First-principles data

Within r2SCAN meta-GGA, a film with its surfaces parallel to the (10-10) planes of Y$_3$PtIn$_3$Sn$_2$ (~13 Å thick, indexed on the ordered crystal's axes, outermost Sn replaced by Pb) is found to have a density of states within about 0.2 eV of the Fermi level of 0.302 states/eV per atom.

A film with its surfaces parallel to the (10-10) planes of La$_3$Pt$_2$NiSn$_3$ (~13 Å thick, indexed on the ordered crystal's axes, outermost La replaced by Y) was studied in SOGGA, where its density of states within about 0.2 eV of the Fermi level equals 0.530 states/eV per atom.

Within SOGGA, a (11-20) slab of CaNbB$_4$ (P6/mmm, #191) (thickness t = 7.7 Å) is found to have a density of states within about 0.2 eV of the Fermi level of 0.407 states/eV per atom.

Within WC, the (110) surface of MgYAu2 (P4/mmm) (4.8 Å film) (remark: doubtful) is found to have a density of states within about 0.2 eV of the Fermi level of 0.815 states/eV per atom.

NiPt (I4$_1$/amd, #141) was studied in HSE06 hybrid DFT, where its density of states within about 0.2 eV of the Fermi level equals 0.556 states/eV per atom, its spin polarisation near the Fermi level equals -50.22 % and its largest spin moment on one atom equals 1.015 μB. In the lab, Ni0.5Pt0.5 (alloy, Fm-3m) shows an ordered moment of 0.28 μB (for Ni, magnetic diffuse neutron scattering).

The (100) surface of ZrTiN (Pmn21) (4.7 Å film) was studied in r2SCAN meta-GGA, where its density of states within about 0.2 eV of the Fermi level equals 0.951 states/eV per atom.

Within PBEsol+SOC, RuCoGa$_2$ (Fm-3m, #225) is found to have a density of states within about 0.2 eV of the Fermi level of 0.467 states/eV per atom.

A (10-10) slab of Hf$_6$GaBi$_2$ (P-62m, #189) (thickness t = 13.1 Å) was studied in DFT (PBEsol), where its density of states within about 0.2 eV of the Fermi level equals 0.922 states/eV per atom.

A (010) slab of MoNiSi (Pnma, #62) (thickness t = 9.0 Å) was studied in HSE06 hybrid DFT, where its density of states within about 0.2 eV of the Fermi level equals 0.320 states/eV per atom.

Within OFR2, CdBiSb (P3m1, #156) is found to have a density of states within about 0.2 eV of the Fermi level of 0.454 states/eV per atom.

A (100) slab of Zr$_2$Co$_2$Sn (Cmmm, #65) (thickness t = 7.7 Å) was studied in HSE06 hybrid DFT, where its density of states within about 0.2 eV of the Fermi level equals 0.461 states/eV per atom.

A (010) slab of CaLaNiCu (Amm2, #38) (thickness t = 3.9 Å) was studied in vdW-DF-cx (remark: doubtful), where its density of states within about 0.2 eV of the Fermi level equals 0.767 states/eV per atom.